DFT results

Q: What does revPBE give for monoclinic Pt₂PdCoSi₄ (space group Pm, no. 6)?
A: The calculated E_gap is 0.00 eV.

Q: What does SevenNet-l3i5+D3(BJ) (machine-learned potential) give for HgBrI (space group P-4m2) (remark: without LO-TO splitting)?
A: The maximum zone-center phonon frequency (no LO-TO splitting) is 140 1/cm.
In experiments on HgBrI (alloy, Cmc21), the highest zone-centre phonon is 226 cm⁻¹ (Raman spectroscopy).

Task: estimate the PBE result for tetragonal Be₁₂Pt (space group I4/mmm, no. 139) (under uniaxial strain of +0.75% in the [001] direction).
Answer: a-axis lattice constant 7.239 Å, unit-cell edge length c 4.216 Å, crystal density 4.559 g/cm^3, mean nearest-neighbour (NN) spacing 2.163 Å, shortest Be–neighbor distance in the first coordination shell 2.102 Å and d_max from Be to its first coordination shell 2.617 Å
In experiments on unstrained Be12Pt (I4/mmm), the density is 4.521 g/cm³ (X-ray density). In experiments on unstrained Be12Pt (ThMn12 type, I4/mmm), a = 7.237, c = 4.252 Å.

Q: What does LDA give for Zn3SSe2 (space group P3m1)?
A: The calculated E_gap is 1.05 eV.